DFT results

[AM05] B19 TiAu (Pmma), under biaxial strain of +0.5% in the (001) plane: V/N = 16 Å^3/atom; vs observed: unstrained TiAu (Pm-3m): volume 17.23 Å³/atom (diffraction)
[HSE06] AgCuSb (F-43m), under biaxial strain of -3% in the (001) plane: DOS near E_F (about ±0.2 eV) = 0.297 states/eV per atom, mean Fermi velocity ⟨v_F⟩ = 11.06 10⁵ m/s, mean in-plane stress σ_∥ (positive = tensile) = -2.268 GPa
[AM05] 2H-germanium, under biaxial strain of +1.2% in the (11-20) plane (remark: without LO-TO splitting): ω_max(Γ) = 282 cm-1; vs observed: unstrained Ge (4-layer polytype, P63/mmc): highest zone-centre phonon 299 cm⁻¹ (powder, Raman)
[LDA] BaSrOsH6 (F-43m): calculated VBM–CBM gap = 2.0 eV
[PET-MAD-S 1.6+D3(BJ) (machine-learned potential)] Na3H2At (I4/mmm), under biaxial strain of +1% in the (001) plane: V/N = 21 Å^3/atom
[r²SCAN+D3(BJ)-ATM] La3BiO3 (C2/m): ΔH_f = -3.1 eV atom⁻¹
[PBEsol] Ga2GeTe (I-42d), under biaxial strain of +2% in the (001) plane: V/N = 27 Å^3/atom
[HISS] CrCu3Te2Se2 (Cmm2): DOS near E_F (about ±0.4 eV) = 0.315 states/eV per atom, DOS spin polarization near E_F = 50.08 %, max. atomic spin moment m_s = 3.047 μ_B, enthalpy of mixing ΔH_mix from the P-43m end members CrCu3Se4 and CrCu3Te4 = -0.024 meV/atom
[HISS] cadmium(II) sulfide (P3_121) (remark: doubtful: this method may have relaxed the cell to another structure than the given one): calculated minimum direct band gap = 2.574 eV; vs observed: CdS (P63mc): band gap 2.42 eV (bulk)
[BEEF-vdW] TaNbRu4Rh2 (P4/mmm): V/N = 15 Å^3/atom
[r2SCAN] Fe4Al3GaGe4 (I4mm): V/N = 14 Å^3/atom
[r²SCAN+D3(BJ)] 1T-TiSe2 (P-3m1), +2.4% uniaxial strain along [1-100]: V/N = 22 Å^3/atom; vs observed: unstrained TiSe2 (P-3m1): volume 21.60 Å³/atom (diffraction)